First-principles data

Formula	Space group	experimental value	Functional	a [angstrom]
cubic double perovskite barium magnesium tungstate	-	a = 8.098 Å	HSEsol	8.032
delta′-Al3Li	No. 221	a = 4.01 Å (δ' (L1_2), precipitate in Al-Li alloys)	rVV10	4.017